First-principles data

At the GGA-PBEsol level, Hf4C3N (Pm-3m) shows a density of 13.23 g/cm³, a mean distance to the nearest neighbour of 2.289 Å, a lattice constant a of 4.577 Å, a mean distance from C to its 6 nearest neighbours of 2.289 Å and a mean distance from N to its 6 nearest neighbours of 2.289 Å.

According to PBE+D3, Ca3MgO4 (Pm-3m) (remark: doubtful: the cell and its end members may not have kept one structure) has an energy of mixing from CaO and MgO in the Fm-3m structure of 99.92 meV/atom.

At the r²SCAN level, WGeC2 (P3m1) shows a volume of 12.5 Å³ per atom.

According to PET-MAD-S 1.6 (machine-learned potential), In2AlN3 (I-4m2) has a volume of 13.7 Å³ per atom.

At the GGA-PBEsol level, SrGaSnH (P3m1) shows a volume of 21.2 Å³ per atom. When SrGaSnH (P3m1) is measured, the volume is 22.59 Å³/atom (diffraction).

At the r²SCAN level, BeZn3Se4 (P-43m) shows a volume of 21.3 Å³ per atom.

According to PET-OMat-S (machine-learned potential), body-centered cubic Li (I-43d symmetry prior to optimization) has an energy relative to the bcc structure of 0.00 meV/atom.

According to GGA-PBEsol, Ca4SeO3 (Pm-3m) has a formation energy of -2.43 eV per atom.

At the r2SCAN+D3(BJ) level, rocksalt NaBr (Fm-3m) (+2% axial strain in the [001] direction) shows a volume of 25.9 Å³ per atom. When unstrained NaBr (Fm-3m) is measured, the volume is 26.65 Å³/atom (305 K, diffraction).

According to PET-MAD-S 1.6 (machine-learned potential), KYO2 (R-3m) has a volume of 16.1 Å³ per atom.

At the GLLB-SC level, cubic K3Bi (under 1 GPa pressure) (remark: doubtful) shows a hole mass (harmonic mean over directions) of 0.639 m_e.

According to r²SCAN, TiVGe2 (P4/mmm) has a formation energy of -0.21 eV per atom.

At the GGA-PBEsol level, wurtzite AlN (P63mc) (+2% biaxial strain in the (0001) plane) shows a lattice constant a of 3.183 Å, a lattice constant c of 4.930 Å, a density of 3.146 g/cm³, a mean distance to the nearest neighbour of 1.914 Å, a shortest distance from N to its first shell of neighbours of 1.914 Å and a longest distance from N to its first shell of neighbours of 1.919 Å. Experiment gives unstrained AlN (P63mc) a density of 3.255 g/cm³. Experiment gives unstrained AlN (wurtzite, P63mc) a = 3.11, c = 4.98 Å (300 K).

At the GGA-PBEsol level, CaIrSi3 (I4mm) shows a bulk modulus of 120 GPa.

At the r²SCAN level, LiCd (Fd-3m) (at the lattice parameters of LiAl) shows a resistivity at 300 K of 5.8 μΩ cm.

According to GGA-PBEsol, rocksalt PbSe (Fm-3m) ((111) biaxial strain, ε = -1%) has a calculated band gap of 0.00 eV. As measured, unstrained PbSe (halite, Fm-3m) has a band gap of 0.27 eV.

At the GGA-PBE level, NaPd (Fd-3m) shows a mean Fermi velocity of 4.602 10⁵ m/s.

At the PET-OMAD-S (machine-learned potential) level, AgNi2Sn (Fm-3m) shows a bulk modulus of 151 GPa.

According to SevenNet-l3i5 (machine-learned potential), HfNbCN (P3m1) (remark: without LO-TO splitting) has a highest zone-center phonon frequency of 798 cm⁻¹.

At the r2SCAN+SOC level, BaZn (Pm-3m) shows a formation energy of -0.16 eV per atom.

At the GGA-PBEsol level, YScIn2N4 (R-3m) shows a hole mass (harmonic mean over directions) of 0.609 m_e, a shear modulus (Hill average) of 96.67 GPa, a Young's modulus (Hill average) of 246.7 GPa, an elastic constant C11 of 352.1 GPa and an elastic constant C12 of 113.9 GPa.

According to LDA, beta-Li3N has a calculated band gap of 1.21 eV. As measured, Li3N (P6/mmm) has a band gap of 2.2 eV (300 K).

According to GGA-PBEsol, NiAgIr2 (P4/mmm) has a lowest optical phonon at the zone centre (negative if imaginary) of 110.7 cm⁻¹, a resistivity from phonons at 300 K (in the basal plane) of 13.17 μΩ cm, a resistivity from phonons at 300 K (along c) of 16.27 μΩ cm, an electron-phonon coupling constant λ of 0.531 and an electrons' mean free path at 300 K of 4.210 nm.

According to r²SCAN, ordered Hf0.25Zr0.5Ti0.25N (P4/mmm) has a formation energy of -1.89 eV per atom.